Simulation summary

| Crystal | Space group | System | Method | Remark | Volume [Å³ per atom] | lab value |
|---|---|---|---|---|---|---|
| CuSn4AuBi4 | C2 | +2.4% biaxial strain in the (001) plane | SevenNet-0 (machine-learned potential) | - | 28.6 | - |
| Cd2SSe | R-3m | - | PBE | - | 22.6 | - |
| CNZr2 | C2/m | +2.4% biaxial strain in the (001) plane | PET-MAD-S 1.6 (machine-learned potential) | - | 13.1 | - |
| Ni3PtSi2Ti2 | Pm | - | PBE | - | 13.2 | - |
| CoF4Li | P21/c | +2% uniaxial strain along [010] | SevenNet-l3i5 (machine-learned potential) | - | 11.4 | unstrained CoF4Li (P21/c): volume 10.65 Å³/atom (diffraction) |
| cubic BaF2 | - | -2% biaxial strain in the (110) plane | MACE-MPA-0 (machine-learned potential) | - | 20.4 | unstrained BaF2 (Fm-3m): volume 19.86 Å³/atom (diffraction) |
| C40 Si2W | - | - | SevenNet-0 (machine-learned potential) | - | 13.7 | Si2W (I4/mmm): volume 13.48 Å³/atom (diffraction) |
| Co3Ni2Si10 | Immm | +1% biaxial strain in the (001) plane | PBEsol | - | 12.8 | - |
| PdNiGeSi | Pmn21 | - | CHGNet 0.3.0 (machine-learned potential) | - | 14.4 | - |
| GaInTe2 | P-6m2 | - | PBE+D3 | - | 33.9 | - |
| Se4TiZr | P-4m2 | - | LDA | - | 21.5 | Se4TiZr (P2/m): volume 23.13 Å³/atom (diffraction) |
| CaO4SrTi | I4mm | - | MACE-MPA-0 (machine-learned potential) | - | 13.4 | - |
| alpha′-Ag3In | Pm-3m | - | PBE+D3(BJ) | - | 18.0 | volume 17.79 Å³/atom (diffraction) |
| Ga2NiZn | P-3m1 | - | PET-MAD-S 1.6 (machine-learned potential) | - | 16.3 | - |
| CeInPt | P-62m | +1% biaxial strain in the (0001) plane | LDA | - | 21.4 | - |
| Cu3Ni | Cmmm | at 3 GPa | PBEsol | - | 11.0 | - |
| CaO6SrTi2 | P4/mmm | - | revPBE | - | 12.2 | - |
| Re2S2SeTe | P3m1 | - | PBE+D3(BJ) | - | 19.0 | - |
| α-V2O5 | Pmmn | +0.5% biaxial strain in the (100) plane | PET-OMat-S (machine-learned potential) | doubtful: it relaxed to a cell whose proportions differ from the given one's by over 8% | 14.3 | unstrained V2O5 (Pmmn): volume 12.80 Å³/atom (292 K, diffraction) |
| CdO2Sn | P4mm | at 1.5 GPa | CHGNet 0.3.0+D3(BJ) (machine-learned potential) | - | 15.1 | - |
| MgO2Zn | Pmc21 | -0.8% uniaxial strain along [100] | PBEsol | - | 11.8 | - |
| TaNbW2 | P2/m | -1% uniaxial strain along [100] | PBEsol | - | 16.4 | - |
| clinopyroxene MgGeO3 | C2/c | at 3 GPa | rigid-ion Morse (force field) | - | 11.0 | MgGeO3 (C2/c) at ambient pressure: volume 10.88 Å³/atom (293 K, diffraction) |
| CGe3Si3Sn | Cm | - | PBEsol | - | 19.4 | - |
| In2Ga5As7 | P1 | +1.2% biaxial strain in the (100) plane | PET-MAD-S 1.6 (machine-learned potential) | - | 24.8 | - |
| Co2ZnSn | P4/mmm | spins alternating (110) planes | PBEsol | - | 13.0 | - |
| Sr2TiNbO6 | P4/mmm | - | AM05 | - | 12.5 | - |
| C4Fe3Ru | R3 | - | PBEsol | - | 8.8 | - |
| SSe3SnV | Pm | - | PBE+D3(BJ) | - | 21.9 | - |
| BiGeS4Sb | I-4m2 | - | MACE-MPA-0 (machine-learned potential) | - | 24.5 | - |
| C2GaNb | P63mc | - | PBE | - | 13.9 | - |
| wurtzite HgS | - | - | Stillinger-Weber (force field) | - | 25.1 | HgS (F-43m): volume 25.05 Å³/atom (diffraction) |